[GGA-PBEsol] Mn3Ir2Al3 (P-6m2), zinc at the aluminum position (9-fold site), with 16.7% zinc: electronic density of states near the Fermi level (within about 0.4 eV) = 0.538 states/eV per atom, net spin magnetisation per cell = 20.3 Bohr magnetons, maximum site-projected spin moment = 3.408 Bohr magnetons
[GGA-PBEsol] NaAlSi (P4/nmm), Zn substituting for Al, under +0.75% of biaxial strain in the (001) plane, 1 in 8: electronic density of states near the Fermi level (within about 0.4 eV) = 0.194 states/eV per atom
[optB88-vdW] NbW2MoSe8 (P3m1): electronic density of states near the Fermi level (within about 0.4 eV) = 0.217 states/eV per atom
[GGA-PBE] RuIr3Si8 (Cmmm): electronic density of states near the Fermi level (within about 0.4 eV) = 0.428 states/eV per atom
[GGA-PBEsol] NaYPd10 (P6/mmm): electronic density of states near the Fermi level (within about 0.4 eV) = 0.824 states/eV per atom
[PW91] BaLaAl2Si2 (P6/mmm), neutral vacancy on the silicon sublattice, supercell of 36 atoms: electronic density of states near the Fermi level (within about 0.4 eV) = 0.534 states/eV per atom
[LDA] TiTaNbC3 (I4mm), neutral vacancy on the carbon sublattice (next to 1 Nb, 4 Ta and 1 Ti), supercell of 30 atoms: electronic density of states near the Fermi level (within about 0.4 eV) = 0.308 states/eV per atom
[optB88-vdW] TaNb3Se8 (P3m1), neutral Ta interstitial, 36-atom cell: electronic density of states near the Fermi level (within about 0.4 eV) = 0.508 states/eV per atom
[GGA-PBEsol] CoSn2 (I4/mcm): electronic density of states near the Fermi level (within about 0.4 eV) = 0.538 states/eV per atom
[PW91] alpha-tantalum metal, substitutional molybdenum dopant, with 12.5% molybdenum: electronic density of states near the Fermi level (within about 0.4 eV) = 1.220 states/eV per atom
[GGA-PBE] CoPt2Ni (Pmmm), Al substituting for Ni, 25% Al: electronic density of states near the Fermi level (within about 0.4 eV) = 1.132 states/eV per atom, spin polarization near the Fermi level = -51.17 %, net spin magnetisation per cell = 11.83 Bohr magnetons, maximum site-projected spin moment = 1.923 Bohr magnetons
[AM05] manganese metal (Fm-3m) (remark: doubtful): electronic density of states near the Fermi level (within about 0.4 eV) = 1.412 states/eV per atom
[r²SCAN] Hf2ZrTa3N6 (P3m1), O substituting for N (site 6 of 6), 1 in 24: electronic density of states near the Fermi level (within about 0.4 eV) = 0.290 states/eV per atom
[r²SCAN] hcp elemental silver, neutral boron at an interstitial site, 36-atom simulation cell, -0.75% equibiaxial strain parallel to (0001): electronic density of states near the Fermi level (within about 0.4 eV) = 0.268 states/eV per atom
[r²SCAN] ordered Zr0.25Ti0.75GeSi (C222): electronic density of states near the Fermi level (within about 0.4 eV) = 0.328 states/eV per atom, alloy formation enthalpy from the F222 parent compounds TiGeSi and ZrGeSi = 16.77 meV atom⁻¹
[LAK] TiTaAlC (P-3m1), Nb substituting for Ti, 25% Nb: electronic density of states near the Fermi level (within about 0.4 eV) = 0.292 states/eV per atom
[r²SCAN] HfTi2N3 (P-3m1), neutral N vacancy (next to 3 Hf and 3 Ti), 24-atom cell: electronic density of states near the Fermi level (within about 0.4 eV) = 0.400 states/eV per atom
[r2SCAN+rVV10] VWN2 (Imm2), nickel at the vanadium position, 1 out of 8: electronic density of states near the Fermi level (within about 0.4 eV) = 0.394 states/eV per atom
[LDA] Sn5C4Ge (Cm), neutral C vacancy (site 4 of 4), 30-atom cell: electronic density of states near the Fermi level (within about 0.4 eV) = 0.224 states/eV per atom
[GGA-PBEsol] Pd3Ru (P63/mmc), neutral boron at an interstitial site, supercell of 24 atoms: electronic density of states near the Fermi level (within about 0.4 eV) = 1.381 states/eV per atom, spin polarization near the Fermi level = -0.96 %, net spin magnetisation per cell = 7.094 Bohr magnetons
[GGA-PBEsol] FeB-type hafnium monosilicide: electronic density of states near the Fermi level (within about 0.4 eV) = 0.275 states/eV per atom
[GGA-PBE] CuRh2S4 (I41/amd), neutral vacancy on the copper sublattice, supercell of 28 atoms (remark: doubtful): electronic density of states near the Fermi level (within about 0.4 eV) = 0.604 states/eV per atom
[GGA-PBEsol] Co2ZrSi2 (I4/mmm), neutral vacancy on the cobalt sublattice, supercell of 25 atoms: electronic density of states near the Fermi level (within about 0.4 eV) = 0.575 states/eV per atom
[revTPSS] O3-NaTiO2 (R-3m), Hf substituting for Ti, 25% Hf: electronic density of states near the Fermi level (within about 0.4 eV) = 0.480 states/eV per atom
[revPBE] tetragonal tungsten disilicide (I4/mmm), germanium at the silicon position, 1 out of 18: electronic density of states near the Fermi level (within about 0.4 eV) = 0.141 states/eV per atom
[revPBE] Si2CGe (P3m1), gallium at the silicon position (next to 4 C), with 6.25% gallium (remark: doubtful): electronic density of states near the Fermi level (within about 0.4 eV) = 0.116 states/eV per atom
[GGA-PBE] Fe3Al (Fm-3m): electronic density of states near the Fermi level (within about 0.4 eV) = 0.962 states/eV per atom, spin polarization near the Fermi level = -35.81 %, maximum site-projected spin moment = 2.361 Bohr magnetons; vs lab value: ordered moment = 1.5 μB (for Fe)
[AM05] MgLiNiIn (I-4m2): electronic density of states near the Fermi level (within about 0.4 eV) = 0.415 states/eV per atom
[LDA] molybdenum ditelluride (P21/m): electronic density of states near the Fermi level (within about 0.4 eV) = 0.364 states/eV per atom
[r2SCAN+rVV10] HfPt2SeTe5 (P3m1): electronic density of states near the Fermi level (within about 0.4 eV) = 0.233 states/eV per atom
[r²SCAN] Ir2NiSi6 (C2/m), neutral vacancy on the nickel sublattice, supercell of 36 atoms: electronic density of states near the Fermi level (within about 0.4 eV) = 0.264 states/eV per atom
[r²SCAN] WAl4 (P1), neutral antisite tungsten on the aluminum sublattice (site 6 of 7), supercell of 30 atoms: electronic density of states near the Fermi level (within about 0.4 eV) = 0.286 states/eV per atom